Computed values

Task: estimate the r²SCAN+U result for Ca4Mn2O7 (Cmce).
Answer: net magnetic moment 0.0 μB/atom

Q: What does DFT-r2SCAN give for PdRuO4 (Cmmm)?
A: The permittivity at 633 nm (ε1) is 10 and the permittivity at 633 nm (ε2) is 12.

Task: estimate the r²SCAN+rVV10 result for Ba4BiAsBr2 (P2/m).
Answer: formation energy -1.8 eV/atom

Q: What does r²SCAN+rVV10 give for orthorhombic potassium cerium silver sulfide KCeAgS3 (Cmcm, no. 63)?
A: The mean Bader basin volume (K) is 21.1 Å³, the mean Bader basin volume (Ag) is 19.6 Å³, the mean Bader basin volume (Ce) is 18.4 Å³ and the mean Bader basin volume (S) is 29.8 Å³.

Task: estimate the r²SCAN+rVV10 result for monoclinic C8H8Br4 (P2_1/c, no. 14).
Answer: electron density of states mass 8.2 m_e, effective density of conduction states at 300 K 5.9e+20 per cm³, distance to the next conduction band 0.00 eV, hole mass 1.7 m_e, hole density of states mass 1.8 m_e and effective density of valence states at 300 K 6.3e+19 per cm³

Q: What does DFT-r2SCAN give for rhombohedral Au-Zn compound Au3Zn4 (R-3m, no. 166)?
A: The formation energy is -0.2 eV/atom.

Q: What does DFT-r2SCAN give for monoclinic Sc-Zr-Pd compound ScZrPd3 (C2/m, no. 12)?
A: The formation energy is -0.8 eV/atom.

In the lab, Co2SiO4 (Imma) shows a volume of 9.87 Å³/atom (diffraction).
Task: estimate the r²SCAN+U result for orthorhombic Co2SiO4 (Imma, no. 74).
Answer: volume 10 Å³/atom

Q: What does DFT-r2SCAN give for Ba4InNb3O12 (Im-3m)?
A: The net magnetic moment is 0.1 μB/atom.

Task: estimate the r²SCAN+rVV10 result for Ba2YMnS5 (Cmc21).
Answer: band centre from the valence band top (filled shells, S 3p) -2.01 eV

Q: What does r²SCAN+U give for triclinic Li5CuP3O11 (P-1, no. 2)?
A: The formation energy is -2.4 eV/atom.

Q: What does DFT-r2SCAN give for tetragonal V-Ru-Rh compound VRuRh2 (P4/mmm, no. 123)?
A: The width of hyperbolic range is 0.00 eV and the mean interband ε2 from 800 to 2500 nm is 63.

Q: What does DFT-HSE06 give for Na2Pb3ZrS6 (C2/m)?
A: The calculated least direct gap is 2.11 eV, the calculated band gap with spin-orbit coupling is 1.72 eV and the calculated least direct gap with spin-orbit coupling is 1.85 eV.

Task: estimate the DFT-r2SCAN result for tetragonal Ti-Ni-Al compound Ti3Ni4Al (P4/mmm, no. 123).
Answer: quadrupole coupling size (Al) 0.826 MHz and highest NQR line (Al) 0.248 MHz

Task: estimate the DFT-r2SCAN result for rhombohedral hafnium carbide Hf3C2 (R-3m, no. 166).
Answer: resistivity times mean free path along worst axis 22.7 ×10⁻¹⁶ Ω m²

Task: estimate the DFT-r2SCAN result for orthorhombic Au-Zn-Ga compound Au5Zn6Ga (Cmmm, no. 65).
Answer: mean Bader charge (Au) -0.66 e, mean Bader charge (Zn) 0.54 e and mean Bader charge (Ga) 0.08 e

Q: What does r²SCAN+rVV10 give for tetragonal PuIF (P4/nmm, no. 129)?
A: The calculated band gap is 0.0 eV.

Task: estimate the DFT-r2SCAN result for tetragonal La-Au-Al compound La5Au3Al17 (I4mm, no. 107).
Answer: interband ε2 (0.5 eV) 88, interband ε2 (0.75 eV) 67, interband ε2 (1 eV) 52, interband ε2 (1.25 eV) 36, interband ε2 (1.5 eV) 28 and interband ε2 (2 eV) 25

Task: estimate the DFT-r2SCAN result for orthorhombic manganese palladium telluride MnPd2Te2 (Ibam, no. 72).
Answer: states at Fermi level with spin-orbit coupling 0.38 per eV per atom

Q: What does DFT-r2SCAN give for rhombohedral Y-Ir-Zn compound Y3Ir8Zn (R3m, no. 160)?
A: The mean Bader basin volume (Y) is 13.8 Å³, the mean Bader basin volume (Ir) is 19.3 Å³ and the mean Bader basin volume (Zn) is 13.5 Å³.

Task: estimate the DFT-r2SCAN result for orthorhombic Fe-Ni-Ga compound Fe3Ni3Ga2 (Pmmm, no. 47).
Answer: electrons per atom (filled shells, Fe 3d) 6.7, band centre from the Fermi level (filled shells, Fe 3d) -3.09 eV, electrons per atom (filled shells, Ni 3d) 8.8, band centre from the Fermi level (filled shells, Ni 3d) -2.22 eV, electrons per atom (filled shells, Ga 4s) 1.3 and band centre from the Fermi level (filled shells, Ga 4s) -7.55 eV

Task: estimate the DFT-r2SCAN result for orthorhombic Ca-Au-Sn compound Ca3Au7Sn4 (Imm2, no. 44).
Answer: plasma frequency 3.81 eV, rms Fermi velocity 5.95 ×10⁵ m/s, resistivity times mean free path 22.2 ×10⁻¹⁶ Ω m², lowest plasma frequency 3.03 eV, highest plasma frequency 4.66 eV and resistivity times mean free path along best axis 16.1 ×10⁻¹⁶ Ω m²

Q: What does r²SCAN+rVV10 give for NaHfVSe4 (Cm)?
A: The field gradient Vzz (Na) is -0.56 ×10²¹ V/m², the field gradient's asymmetry (Na) is 0.39, the quadrupole coupling size (Na) is 1.40 MHz, the highest NQR line (Na) is 0.717 MHz, the field gradient Vzz (Hf) is -4.87 ×10²¹ V/m² and the field gradient's asymmetry (Hf) is 0.41.

Q: What does DFT-HSE06 give for Ca3OsN3 (Cmcm)?
A: The calculated band gap is 0.3 eV.